DFT results

We ran HSE06 on the trigonal CdHgSe2(11-20) surface [P3m1] (6.6 Å film) and found that its calculated energy band gap is 2.12 eV.
We ran r2SCAN on rhombohedral GaInO3 [R32] and found that its mass density is 6.884 g cm⁻³, its ⟨d_NN⟩ is 2.031 angstrom, its a-axis lattice constant is 5.280 angstrom, its lattice parameter c is 13.94 angstrom and its average distance from In to its 6 nearest neighbors is 2.184 angstrom.
We ran LDA on the (110) surface plane of cubic Mo (molybdenum) [Im-3m] (8.9 Å film) and found that its surface energy σ is 3.42 J m-2. As measured, Mo (Im-3m) has a mean surface energy of 3 J/m².
We ran r2SCAN on neutral Mn on the Ni site (MnNi) in cubic Ni4Mn3Al [Im-3m] (32-atom cell, from the pure elements) (remark: doubtful: it includes the strain energy of another functional's geometry) and found that its formation energy is 1.63 eV.